{"formula": "rock-salt titanium carbide", "case": "under biaxial strain of -1.2% in the (001) plane", "measured": "unstrained TiC (Fm-3m): volume = 10.13 Å³/atom (diffraction)", "xc": "PBE", "average volume per atom [Å³/atom]": 10.0}
{"formula": "calcium bismuthide", "sg": "P-3m1, trigonal", "xc": "PET-OMAD-S (machine-learned potential)", "average volume per atom [Å³/atom]": 33.8}